Computed values

1. ordered GaP0.6Sb0.4 (space group R3m): PET-OMat-S (machine-learned potential) shear modulus (Hill average) 33.58 GPa, Young's modulus (Hill average) 84.22 GPa, elastic constant C11 103.9 GPa, elastic constant C12 31.92 GPa, elastic constant C13 31.31 GPa, elastic constant C33 117.5 GPa
2. lanthanum niobium oxide (LaNbO3) (space group Pm-3m): SevenNet-l3i5 (machine-learned potential) volume 14 Å³/atom
3. CuAu-I-type PtMn, +3% shear deformation between [100] and [001]: LDA calculated band gap 0.0 eV; vs measured: unstrained PtMn (P4/mmm): band gap = 0 eV (metallic, no gap)
4. NiCo2Al2 intermetallic (space group P3m1): LAK net magnetic moment 0.7 μB/atom
5. Ti4Ru2CN (space group P-3m1): GGA-PBEsol (remark: doubtful: it includes the strain energy of another functional's geometry) formation energy -0.9 eV/atom
6. lanthanum lutetium aluminum oxide (La2LuAl3O9) (space group Cmmm): SevenNet-0 (machine-learned potential) formation energy -3.3 eV/atom
7. BaSrZn2O2S2 (space group Amm2), -2.25% biaxial strain in the (001) plane: HSE calculated band gap 3.4 eV
8. AgH2N (space group I-4), at 2 GPa: GGA-PBEsol volume 10 Å³/atom
9. TiO2 (space group P6222): GLLB-SC mean electron effective mass 1.43 m_e; vs measured: TiO2 (anatase, I41/amd): electron mass = 1 m_e (smallest effective mass, slightly oxygen-deficient)
10. magnesium titanium oxide (MgTiO3) (space group C2/m), biaxially strained by +3% in the (001) plane: GGA-PBE volume 12 Å³/atom; vs measured: unstrained MgTiO3 (R-3): volume = 10.26 Å³/atom (diffraction)
11. indium gallium aluminum oxide (In2GaAlO6) (space group Cm): LDA mean electron effective mass 0.23 m_e
12. manganese zinc selenide (MnZnSe2) (space group Cm): LDA calculated band gap 1.0 eV
13. Zn2SnGeO6 (space group R3): rigid-ion Morse (force field) volume 10 Å³/atom
14. ruthenium iridium oxide (RuIr3O8) (space group R-3): AM05 (remark: doubtful: it includes the strain energy of another functional's geometry) formation energy -0.8 eV/atom
15. GaInPSb (space group R3m), -1.6% uniaxial strain along [0001]: LAK energy relative to the unstrained cell 2.654 meV/atom, uniaxial stress, positive in tension -1.848 GPa
16. GeSb2Te4, nanosheet, ε_xx = +4%, other strain components zero, x ∥ shortest lattice vector: rSCAN (remark: doubtful) electron affinity 4.6 eV